1. (10-11) hcp aluminum surface (#194), 10.9 Å thick film: GGA-PBE (remark: doubtful: it includes the strain energy of another functional's geometry) surface energy 0.93 J m⁻² [measured: Al (Fm-3m): mean surface energy = 1.14 J/m² (in ultra high vacuum or helium)]
2. vanadium dioxide(R), (1 0 0)-oriented surface, 9.1 Å thick film: GGA-PBEsol (remark: doubtful) density of states within about 0.2 eV of the Fermi energy 0.678 states/eV per atom
3. TiV4Si3 (I4/mcm), (101) surface, 4.2 Å film: r²SCAN density of states within about 0.2 eV of the Fermi energy 0.854 states/eV per atom
4. Ag2NiSn, (100) film, about 9 Å thick (on the ordered crystal's own axes), with Cu for the outermost Ni: r²SCAN electron work function 4.65 eV
5. BaGe2Pb (#12): PET-OMAD-S (machine-learned potential) isotropic shear modulus μ (Hill approximation) 15.57 GPa, Hill-averaged Young's modulus 40.99 GPa, frequency of the highest optical mode at Γ in the computed cell 179.6 1/cm, Poisson's ratio ν_H in the Hill approximation 0.316, longitudinal sound velocity v_l (polycrystalline) 2.796 km s⁻¹, transverse elastic wave velocity in the polycrystal 1.449 km s⁻¹
6. pretulite (scandium phosphate): GGA-PBE (remark: doubtful: it includes the strain energy of another functional's geometry) formation energy -2.88 eV/atom
7. Heusler AlNbRu2, neutral missing Nb atom (V_{Nb}), calculated in a cell of 32 atoms: SCAN density of states within about 0.4 eV of the Fermi energy 0.417 states/eV per atom
8. (11-20) C2HfZr surface (#187), 5.0 Å thick film: r²SCAN electron work function 3.42 eV
9. S3SeZr2 (#156), As substitutional on S (As_{S}) (site 1 of 3), 8.33% As substitution: HSE (remark: doubtful: a missing or small moment may come from starting with too little spin, or none) calculated largest gap near E_F 0.609 eV, calculated energy gap between occupied and unoccupied states 0.000 eV, cell spin magnetic moment 0.000 μB, maximum local spin moment 0.000 μB
10. MgZn3O4 (P3m1): HSE calculated energy gap 2.92 eV [measured: MgZn3O4 (alloy, P63mc): band gap = 3.83 eV (film, optical absorption)]
11. orthorhombic indium monosulfide: r²SCAN mean atomic volume 24.9 Å³/atom [measured: volume = 23.29 Å³/atom (diffraction)]
12. MgO2Zn (#156), neutral missing Mg atom (V_{Mg}), -1% biaxial (0001) strain, 36-atom supercell, elemental reference states: GGA-PBE E_f 8.18 eV
13. Cd2Hg2SeTe3 (R3m), Al substituting for Hg (next to 4 Te), 1 in 8: r²SCAN substitutional energy -0.42 eV
14. (0 0 1) MoSi6W2 surface (#71), 14.5 Å thick film: r²SCAN (remark: doubtful: it includes the strain energy of another functional's geometry) surface energy 2.90 J m⁻²
15. (11-20) AsGaInSb surface (#156), 8.6 Å thick film: GGA-PBEsol surface energy 0.32 J m⁻²
16. (1 1 0) pyrite-type ruthenium dioxide surface, 6.8 Å thick film: r²SCAN surface energy 1.89 J m⁻²
17. SrAg2 (Imma), neutral Ag vacancy, 24-atom cell: r²SCAN density of states within about 0.4 eV of the Fermi energy 0.390 states/eV per atom
18. face-centered cubic copper, substitutional Li (Li_{Cu}), site fraction 1/27: GGA-PBE (remark: doubtful: the k-mesh, or the interpolation on it, may be too coarse) density of states within about 0.4 eV of the Fermi energy 0.299 states/eV per atom
19. BiNbO8Si2 (#119): GGA-PBEsol calculated largest gap near E_F 1.018 eV, calculated energy gap between occupied and unoccupied states 1.018 eV
20. AlAsGaN (#160): GGA-PBEsol density of states within about 0.4 eV of the Fermi energy 0.157 states/eV per atom
21. (0 1 0) O4TiV surface (#65), 6.5 Å thick film: RPBE density of states within about 0.2 eV of the Fermi energy 0.171 states/eV per atom, spin polarization around the Fermi energy 99.39 %, maximum local spin moment 0.974 μB
22. AgAl2Cu (#187): GGA-PBEsol density of states within about 0.4 eV of the Fermi energy 0.256 states/eV per atom
23. (1 0 0) zirconia surface (#137), 12.7 Å thick film: SevenNet-l3i5 (machine-learned potential) surface energy 1.12 J m⁻² [measured: ZrO2 (tetragonal, P42/nmc): mean surface energy = 0.9 J/m² (nanostructure, surface enthalpy, nanocrystalline samples, area from XRD crystallite size, oxide melt solution calorimetry)]
24. (1 1 0) AgAuIn surface (#216), 9.0 Å thick film: GGA-PBEsol density of states within about 0.2 eV of the Fermi energy 0.445 states/eV per atom
25. (11-20) wurtzite indium nitride surface, 5.4 Å thick film: HSEsol calculated energy gap 1.18 eV [measured: bulk InN (P63mc): band gap = 0.7 eV (photoluminescence)]
26. Nb6AlAu (Pm-3): SCAN (remark: doubtful: it includes the strain energy of another functional's geometry) Nb3Au–Nb3Al mixing energy (Pm-3n endmembers as reference) -8.410 meV per atom
27. sederholmite (nickel selenide), (10-10)-oriented surface, 9.5 Å thick film: GGA-PBEsol surface energy 0.64 J m⁻²
28. (1 1 0) dinickel silicide surface (#225), 16.9 Å thick film: r²SCAN (remark: doubtful: it includes the strain energy of another functional's geometry) surface energy 1.72 J m⁻²
29. AuPt3 (#221): EAM (force field) bulk elastic modulus 173 GPa
30. InGaSb2 (P3m1), Se substituting for Sb (next to 3 Ga and 1 In), 12.5% Se: GGA-PBEsol calculated energy gap between occupied and unoccupied states 0.000 eV
31. AsIn4Sb3 (#215): CHGNet 0.3.0 (machine-learned potential) frequency of the highest optical mode at Γ in the computed cell 130.1 1/cm, InSb–InAs mixing energy (F-43m endmembers as reference) 1.587 meV per atom
32. (1 0 0) Ge3Pt2 surface (#62), 8.2 Å thick film: PW91 (remark: doubtful: it includes the strain energy of another functional's geometry) surface energy 1.53 J m⁻²